With DFT-r2SCAN, we obtain for Ac₂NTe(102) (P4/nmm, No. 129) a surface energy of 0.51 J/m2. Calculations on BaHf₆Ta₂Sb₄S₂₄ (C2/m, No. 12) with DFT-r2SCAN yield a shear modulus G of 15 GPa and a Young modulus of 35 GPa. With DFT-r2SCAN, we obtain for Ca₇Al₄Ge₆ (C2/m, No. 12) a shear modulus G of 37 GPa and a Young modulus of 90 GPa. Calculations on Pt₂ZnAl(112) (I4/mmm, No. 139) with RPBE yield a ΔE_O (RPBE) of 0.44 eV, a CO adsorption energy (RPBE) of -0.68 eV and a RPBE adsorption energy difference ΔE_O − ΔE_CO of 1.12 eV. Calculations on Mn2GaCrS4 (P-3m1) with DFT-HSE06 yield a computed E_gap of 1.65 eV. With DFT-r2SCAN, we obtain for Hf₇SnO (P3m1, No. 156) an enthalpy of formation of -0.71 eV per atom. Calculations on CsRuIr₂As₃(001) (F222, No. 22) (slab: large) with the study of adsorption in BEEF-vdW (on RPBE's structures) yield a Bayesian error estimate σ for the adsorption energy of oxygen (BEEF-vdW) of 0.13 eV, a σ(E_ads) of H₂O from the BEEF-vdW ensemble of 0.21 eV and a BEEF-vdW error estimate for the adsorption energy of O relative to that of H₂O of 0.16 eV. Calculations on Sc₂Hf₂N (P4/mmm, No. 123) with DFT-r2SCAN yield a density of 8.27 g/cm³, a formation energy with respect to competing phases of 186 meV/atom, an energy of cohesion of 5.81 eV per atom and a density of states at the Fermi level of 1.16 per eV per atom. With DFT-HSE06, we obtain for Cs11Be3Ge4F13 (R3) a computed lowest direct bandgap of 2.62 eV and a computed E_g^SOC of 2.51 eV. With DFT-r2SCAN, we obtain for LuB₂C₂ (P4/mbm, No. 127) a density of 7.57 g/cm³, a formation energy with respect to competing phases of 30 meV/atom, an energy of cohesion of 6.87 eV per atom and a density of states at the Fermi level of 0.15 per eV per atom. Calculations on Pd2Se (Pnma) with DFT-r2SCAN yield an enthalpy of formation of -0.18 eV per atom. With DFT-HSE06, we obtain for KBa₅Po(BO₃)₃ (P6₃mc, No. 186) a computed lowest direct bandgap of 3.32 eV, a computed E_g^SOC of 2.69 eV, a density of 4.89 g/cm³ and a formation energy with respect to competing phases of 29 meV/atom. With DFT-r2SCAN, we obtain for the (100) surface of B20 CoSi (P213) (no spin) an electron work function of 4.56 eV. In experiments on CoSi (P213), the work function is 4.87 eV (polycrystal). With RPBE, we obtain for ReIrAl₃(001) (Cmcm, No. 63) a CO adsorption energy (RPBE) of -2.50 eV. Calculations on Mg2InGaI6 (P21/m) with r2SCAN+rVV10 yield an enthalpy of formation of -0.88 eV per atom. Calculations on MgScZr₃CN₄ (Imm2, No. 44) with DFT-r2SCAN yield a net magnetic moment μ of 0.00 μB per atom. With DFT-PBEsol, we obtain for ScRhZrRuTe₂ (R3m, No. 160) a shear modulus G of 58 GPa and a Young modulus of 153 GPa. With DFT-r2SCAN, we obtain for Ca₂Pd₅Cu₅ (Pmmm, No. 47) an enthalpy of formation of -0.38 eV per atom. With r2SCAN+rVV10, we obtain for the (10-14) surface of KLaTe2 (R-3m) a surface energy of 0.39 J/m2. Calculations on Bi₂O₃ (C2/m, No. 12) with G0W0 with spin-orbit coupling yield a computed E_gap of 2.92 eV. Experiment gives Bi2O3 (phase not stated) a band gap of 2.8 eV (300 K, direct). With r2SCAN+U, we obtain for NaCa3Mn8O16 (Pm) a bulk modulus B of 140 GPa. Calculations on ordered HgTe₀.₅Se₀.₂₅S₀.₂₅ (I4̄2m, No. 121) with r2SCAN+rVV10 yield a volume per atom of 30.9 A^3/atom. Calculations on ZrTi₂N₃(101̄2) (P3̄m1, No. 164) with DFT-r2SCAN yield a surface energy of 1.45 J/m2. Calculations on ScCoAl (Pnma) with DFT-PBEsol yield a bulk modulus B of 123 GPa. Calculations on orthorhombic SmAlO₃ with DFT-HSE06 yield a volume per atom of 10.4 A^3/atom. When it is measured, the volume is 10.46 Å³/atom (diffraction). With DFT-r2SCAN, we obtain for MgGa₃SnP₅ (P1, No. 1) a volume per atom of 22.1 A^3/atom. With HSEsol, we obtain for Ag₇BeCdIn₂₃As₁₆Se₁₆ (P1, No. 1) an enthalpy of formation of -0.44 eV per atom. With DFT-r2SCAN, we obtain for Cs₃ZnF₅(101) (I4/mcm, No. 140) a valence band maximum below the vacuum level of 6.09 eV. Calculations on La₆PtI₁₀ (P1̄, No. 2) with DFT-HSE06 yield a computed E_gap of 0.47 eV. Calculations on the (210) surface of Hg4SeS3 (P-43m) with DFT-r2SCAN yield a surface energy of 0.27 J/m2. With rev-vdW-DF2, we obtain for TlGa5O8F2 (C2/m) a net magnetic moment μ of 0.00 μB per atom. Calculations on La₃YS₆ (P2₁/m, No. 11) with DFT-HSE06 yield a computed lowest direct bandgap of 1.61 eV and a computed E_g^SOC of 1.59 eV.